First-principles data

Calculations on Zn15SnO16 (Cm) (no spin) with B3LYP yield a calculated band gap of 2.2 eV.

With DD-RSH-CAM with spin-orbit coupling, we obtain for InSbS (C2/m) a calculated band gap of 1.3 eV.

Calculations on MgAl2S4 (Fd-3m) with HSE06 yield a calculated band gap of 3.5 eV. Measurements on MgAl2S4 (Pnma) find a band gap of 4.33 eV (single crystal, 13 K, optical absorption).

With DD-r²SCANH with spin-orbit coupling, we obtain for Ga2Si2O7 (P2_1/c) a calculated band gap of 7.8 eV.

With DD-r²SCANH with spin-orbit coupling, we obtain for chalcopyrite LiAlTe2 a calculated band gap of 3.4 eV.

Calculations on BaY2Te4 (Pnma) with HSE06 yield a calculated band gap of 1.4 eV.

With PBE0, we obtain for In2HfO5 (Pnma) a calculated band gap of 3.8 eV.

Calculations on RhAsSe (P213) with HSE06 yield a calculated band gap of 1.5 eV.

Calculations on BaCaS2 (P4/mmm) with HSE06 yield a calculated band gap of 3.2 eV.

Calculations on C36 MgNi2 (P63/mmc) with r²SCAN yield a calculated band gap of 0.0 eV.

With HSE06, we obtain for NaInW2O8 (P2/c) a calculated band gap of 4.8 eV.

Calculations on Nb3W (Fm-3m) with r²SCAN+rVV10 yield a calculated band gap of 0.0 eV.

Calculations on LaCuOSe (P4/nmm) with DD-r²SCANH with spin-orbit coupling yield a calculated band gap of 2.8 eV. When it is measured, the band gap is 2.82 eV (tetragonal, direct).

With DD-RSH-CAM with spin-orbit coupling, we obtain for AgZn2AlO4 (I-42m) a calculated band gap of 3.2 eV.

Calculations on CaCN2 (R-3m) (start: r²SCAN) with GW (G₀W₀@r²SCAN) yield a calculated band gap of 5.9 eV.

With evGW0, we obtain for Au2SnO3 (P212121) a calculated band gap of 1.0 eV.